## tetragonal SnZn2O3 (space group I-4m2)
MACE-MPA-0 (machine-learned potential) results
formation energy per atom: -1.33 eV/atom

## rock-salt KF
PBEsol+D3(BJ) results
volume per atom: 17.8 Å^3/atom
measured: volume = 19.11 Å³/atom (diffraction)

## monoclinic CuP2 (space group P21/c)
GGA-PBE results
minimum first-shell coordination distance d_min of P: 2.208 Å
longest P–X distance (X = first-shell neighbor): 2.486 Å

## trigonal HfZrTi2S8 (space group P3m1), +1.5% (0001) biaxial strain
PBE+D3(BJ) results
volume per atom: 20.4 Å^3/atom

## CdZn4Se5 (space group I-4m2)
PET-OMAD-S (machine-learned potential) results
formation energy per atom: -0.64 eV/atom

## tetragonal WN (space group I4/mmm), +2.4% (001) biaxial strain
LAK results
computed bandgap: 0.00 eV

## BeHg2Mg2Te5 (space group R3m)
PBEsol+D3(BJ) results
computed lowest direct bandgap: 0.755 eV

## monoclinic ordered Ge0.5Si0.5O2 (space group C2)
SevenNet-0+D3(BJ) (machine-learned potential) results
volume per atom: 15.2 Å^3/atom

## tetragonal Pb2OS (space group P-4m2)
DFT-LDA results
volume per atom: 21.5 Å^3/atom

## orthorhombic Fe6Co5Ni (space group Cmmm), -1% (001) biaxial strain
CHGNet 0.3.0 (machine-learned potential) results
remark: doubtful: it relaxed to a cell whose proportions differ from the given one's by over 8%
strain-induced change in total energy: 0.790 meV/atom
average in-plane stress (tensile positive): -0.893 GPa

## tetragonal AgMnTaO4 (space group P4322)
r²SCAN results
computed E_CBM − E_VBM over the mesh k-points only (may exceed the true Eg, taken as 0 if below 0.1 eV): 1.75 eV

## cubic SnO2 (space group Fd-3m), at 1.5 GPa
GLLB-SC results
remark: doubtful
orientationally averaged effective hole mass (harmonic average): 4.085 m_0